Within r2SCAN, Sr6Ir(CN2)2N3 in P21212 is found to have a Néel temperature T_N of 9.7 K. Within r2SCAN, LiGdOSe in P4/nmm is found to have a Néel temperature T_N of 2.3 K. Within r2SCAN, BaMn2As2 (barium manganese arsenide) in I4/mmm is found to have a Néel temperature T_N of 423 K, a magnetic ordering temperature in the mean-field approximation of 995 K, a total magnon bandwidth W_mag of 115 meV and a minimum spin-wave velocity of 30 km s⁻¹. In experiments on it, the Néel temperature is 625 K (ThCr2Si2 type). Within r2SCAN, Zr2TiNb in P4/mmm (remark: The state that began with all its spins parallel has moments of quite other sizes, and lies 71 meV per spin above this order in r2SCAN, which is far less than in the model. So its spins don't follow the model, and none of these values can be relied on) is found to have a Néel temperature T_N of 613 K, a Weiss temperature of -317 K and a minimum spin-wave velocity of 35 km s⁻¹. TaCoRuIr in Pmmm was studied in r2SCAN, where its Néel temperature T_N equals 283 K, its Weiss temperature equals -248 K, its maximum magnon propagation speed equals 99 km s⁻¹ and its minimum spin-wave velocity equals 59 km s⁻¹. CaMn2Bi2 in P-3m1 was studied in r2SCAN, where its Néel temperature T_N equals 101 K, its magnetic ordering temperature in the mean-field approximation equals 417 K and its total magnon bandwidth W_mag equals 33 meV. Experiment gives CaMn2Bi2 (P-3m1) a Néel temperature of 150 K (by magnetic susceptibility and heat capacity, on a single crystal). BaZnMnSe3 in Cmcm was studied in r²SCAN+rVV10, where its Néel temperature T_N equals 34 K. Within r2SCAN, TiFeGe2 in P4/nmm is found to have a Néel temperature T_N of 780 K, a magnetic ordering temperature in the mean-field approximation of 1650 K and a total magnon bandwidth W_mag of 721 meV. V2RhAu in P4/mmm was studied in r2SCAN (remark: The state that began with all its spins parallel has lost its moments, and lies 62 meV per spin above this order in r2SCAN, which is far less than parallel spins do in the model. So its spins don't follow the model, and none of these values can be relied on), where its Néel temperature T_N equals 322 K, its maximum magnon propagation speed equals 85 km s⁻¹ and its minimum spin-wave velocity equals 57 km s⁻¹. Within r2SCAN, YbReO3 in Pnma is found to have a Néel temperature T_N of 298 K, a magnetic ordering temperature in the mean-field approximation of 403 K, a Weiss temperature of -348 K, a total magnon bandwidth W_mag of 93 meV, a maximum magnon propagation speed of 34 km s⁻¹ and a minimum spin-wave velocity of 22 km s⁻¹. Nb6MnFe in I4/mmm was studied in r2SCAN, where its Néel temperature T_N equals 679 K, its magnetic ordering temperature in the mean-field approximation equals 930 K, its Weiss temperature equals 609 K, its total magnon bandwidth W_mag equals 335 meV and its maximum magnon propagation speed equals 34 km s⁻¹. Hf3MnRu2 in P4/mmm was studied in r2SCAN, where its Néel temperature T_N equals 1090 K, its maximum magnon propagation speed equals 64 km s⁻¹ and its minimum spin-wave velocity equals 51 km s⁻¹. Within r²SCAN+U, SrEuHf2O6 in Cmmm is found to have a Néel temperature T_N of 1.1 K, a magnetic ordering temperature in the mean-field approximation of 1.6 K, a Weiss temperature of 0.55 K, a total magnon bandwidth W_mag of 0.20 meV, a maximum magnon propagation speed of 0.033 km s⁻¹ and a minimum spin-wave velocity of 0.02 km s⁻¹. KBaFeO3 in Cmce was studied in r2SCAN, where its Néel temperature T_N equals 88 K and its minimum spin-wave velocity equals 3.4 km s⁻¹. Cs2Mn3Se4 in Ibam was studied in r2SCAN, where its Néel temperature T_N equals 187 K and its magnetic ordering temperature in the mean-field approximation equals 841 K. GaCrIrO6 in P42nm was studied in r2SCAN, where its Néel temperature T_N equals 216 K, its magnetic ordering temperature in the mean-field approximation equals 284 K, its Weiss temperature equals -259 K, its total magnon bandwidth W_mag equals 150 meV and its maximum magnon propagation speed equals 33 km s⁻¹.